First-principles data

Calculations on Fe₉Co₂Ni (P4/mmm, No. 123) with DFT-LDA yield a density of electronic states g(E) within roughly 0.4 eV on either side of the Fermi level of 1.028 states/eV per atom, a spin polarisation near the Fermi level of -16.66 %, a G_H of 100.6 GPa, an E_VRH of 263.7 GPa, a C11 of 397.1 GPa and a C12 of 104.8 GPa.
With r2SCAN meta-GGA, we obtain for UBi2O6 (P-3m1) (+1% biaxial strain in the (0001) plane) a harmonic average of the effective mass of holes over crystal directions of 1.504 m_0, an E(ε) − E(0) of 2.151 meV/atom and an average in-plane stress (tensile positive) of 2.446 GPa.
With rev-vdW-DF2, we obtain for Pb2Sn6Se7S (Cm) (-1% biaxial strain in the (010) plane) a harmonic average of the effective mass of holes over crystal directions of 0.120 m_0, an E(ε) − E(0) of 1.006 meV/atom and an average in-plane stress (tensile positive) of -0.571 GPa.
Calculations on C4H10F4SiS2 (P21/c) with r²SCAN+rVV10+SOC yield a heat of formation of -0.95 eV per atom.
With HSE06 hybrid DFT, we obtain for HfAl₁₂ (Fm3̄m, No. 225) a theoretical band gap of 0.00 eV.
Calculations on ZrPt₃Se₆Te₂ (P3m1, No. 156) with rev-vdW-DF2 yield a cell volume per atom of 23.1 Å3/atom.
Calculations on Nb₃TaC₃ (R3m, No. 160) with r2SCAN meta-GGA yield a heat of formation of -0.69 eV per atom.
Calculations on K₄Zn₄As₂BiSb (I4mm, No. 107) with r2SCAN meta-GGA yield a heat of formation of -0.46 eV per atom.
With r2SCAN meta-GGA, we obtain for Ag₂MnSeO₆ (R3, No. 146) (in the unit cell of Ag₂MnTeO₆) a maximum site-projected spin moment of 2.915 μB and a median photon energy hν for optical transitions of 3.938 eV.
With r2SCAN meta-GGA, we obtain for rock-salt TaC (+0.8% equibiaxial strain in (001)) a cell volume per atom of 11.3 Å3/atom. Measurements on unstrained TaC (Fm-3m) find a volume of 11.04 Å³/atom (diffraction).
With HSE06 hybrid DFT, we obtain for Sc5AsS4 (Immm) a density of electronic states g(E) within roughly 0.2 eV on either side of the Fermi level of 0.382 states/eV per atom.
Calculations on TlOI (Pmmn) with rev-vdW-DF2 yield a density of electronic states g(E) within roughly 0.2 eV on either side of the Fermi level of 0.155 states/eV per atom, a G_H of 12.12 GPa, an E_VRH of 32.04 GPa and a Poisson's ratio from the Hill-averaged bulk and shear moduli of 0.322.